DFT results

BLYP gives hcp Co (No. 194) a net magnetic moment of 1.62 μB per atom. Measurements on Co (P63/mmc) find a saturation moment per atom of 1.715 μB (extrapolated to 0 K). optB88-vdW predicts that Eu<sub>3</sub>In<sub>2</sub>P<sub>4</sub> (No. 58) has a net magnetic moment of 2.32 μB per atom. r2SCAN+D3 predicts that Ti<sub>5</sub>Ge<sub>3</sub> (No. 193) has a net magnetic moment of 0.00 μB per atom. PBEsol predicts that polydymite (Ni<sub>3</sub>S<sub>4</sub>) has a net magnetic moment of 0.00 μB per atom. MS2 gives corundum-type V2O3 (R-3c) (remark: in its own antiferromagnetic order) a net magnetic moment of 0.00 μB per atom. MS2 predicts that Co<sub>3</sub>Al<sub>2</sub>Si<sub>3</sub>O<sub>12</sub> garnet (remark: in its own antiferromagnetic order) has a net magnetic moment of 0.00 μB per atom. rev-vdW-DF2 gives MnSiO<sub>3</sub> clinopyroxene (remark: in its own antiferromagnetic order) a net magnetic moment of 0.00 μB per atom. PBE0 gives rutile-type NiF<sub>2</sub> (remark: in its own antiferromagnetic order) a net magnetic moment of 0.00 μB per atom. revPBE+D3 gives UN (No. 225) a net magnetic moment of 0.60 μB per atom. vdW-DF-cx predicts that B2 ZrCo (No. 221) has a net magnetic moment of 0.00 μB per atom. optB88-vdW predicts that α-Gd (remark: in its own antiferromagnetic order) has a net magnetic moment of 0.00 μB per atom. In the lab, Gd (P63/mmc) shows a saturation moment per atom of 7.6 μB (from low-temperature saturation magnetisation). PBE+D3 predicts that brown phase BaNd<sub>2</sub>CuO<sub>5</sub> (remark: in its own antiferromagnetic order; 4f moments left out) has a net magnetic moment of 0.00 μB per atom. LAK predicts that L12 Mn3Ir (Pm-3m) (remark: in its own antiferromagnetic order) has a net magnetic moment of 0.00 μB per atom. HSE06 predicts that inverse spinel Fe<sub>2</sub>TiO<sub>4</sub> (No. 74) has a net magnetic moment of 0.00 μB per atom. Measurements on Fe2TiO4 (ulvöspinel, Fd-3m) find a saturation moment per atom of 0.029 μB (in a saturating field, approximate; weak net moment of a nominal antiferromagnet). SCAN gives Cr5Si3 (I4/mcm) (remark: in its own antiferromagnetic order) a net magnetic moment of 0.00 μB per atom. vdW-DF2 predicts that Mn2Al3Si3O11(OH)3 (P21/m) (remark: in its own antiferromagnetic order) has a net magnetic moment of 0.00 μB per atom. vdW-DF2 predicts that La<sub>4</sub>Cu<sub>6</sub>MnS<sub>10</sub> (No. 2) has a net magnetic moment of 0.24 μB per atom. LAK predicts that BaMn<sub>2</sub>P<sub>2</sub> (No. 139) (remark: in its own antiferromagnetic order) has a net magnetic moment of 0.00 μB per atom. MS2 predicts that dhcp La (No. 194) has a net magnetic moment of 0.00 μB per atom. revTPSS gives CoB (No. 62) a net magnetic moment of 0.00 μB per atom. r2SCAN+D3 predicts that YFe<sub>3</sub> (No. 166) has a net magnetic moment of 1.60 μB per atom. Experiment gives it a net moment of 1.22 μB/atom (at a low temperature). HSE06 predicts that scacchite (MnCl2) (R-3m) (remark: in its own antiferromagnetic order) has a net magnetic moment of 0.00 μB per atom. r2SCAN+rVV10 predicts that ordered scheelite-type Bi<sub>3</sub>FeMo<sub>2</sub>O<sub>12</sub> (remark: in its own antiferromagnetic order) has a net magnetic moment of 0.00 μB per atom. PBE0 gives tetragonal Fe<sub>2</sub>B (No. 140) a net magnetic moment of 1.67 μB per atom. Experimentally, Fe2B (I4/mcm) has a saturation moment per atom of 1.27 μB (extrapolated to 0 K). r2SCAN+rVV10 gives hexagonal Laves phase GdRu<sub>2</sub> a net magnetic moment of 2.11 μB per atom. In experiments on GdRu2 (P63/mmc), the saturation moment per atom is 2.12 μB (C14). r2SCAN+D3 gives FeCr<sub>2</sub>O<sub>4</sub> (No. 227) (remark: D3 may have made this false; in its own antiferromagnetic order) a net magnetic moment of 0.00 μB per atom. As measured, FeCr2O4 (Fd-3m) has a saturation moment per atom of 0.12 μB (spinel, 4 K). vdW-DF3-opt2 gives YGa (Cmcm) a net magnetic moment of 0.00 μB per atom. optB86b-vdW predicts that CeTe3 (Cmcm) has a net magnetic moment of 0.15 μB per atom. optB86b-vdW predicts that C15 YFe<sub>2</sub> has a net magnetic moment of 0.98 μB per atom. Measurements on YFe2 (Fd-3m) find a saturation moment per atom of 0.967 μB (0 K). PBE0 gives hauerite (MnS2) (Pa-3) (remark: in its own antiferromagnetic order) a net magnetic moment of 0.00 μB per atom. MS2 gives Nd<sub>3</sub>Ni<sub>13</sub>B<sub>2</sub> (No. 191) (remark: in its own antiferromagnetic order; 4f moments left out) a net magnetic moment of 0.00 μB per atom. Experimentally, Nd3Ni13B2 (phase not stated) has a saturation moment per atom of 0.381 μB (4.2 K, at 9 T). optB88-vdW predicts that CeRh<sub>3</sub> (No. 221) has a net magnetic moment of 0.00 μB per atom.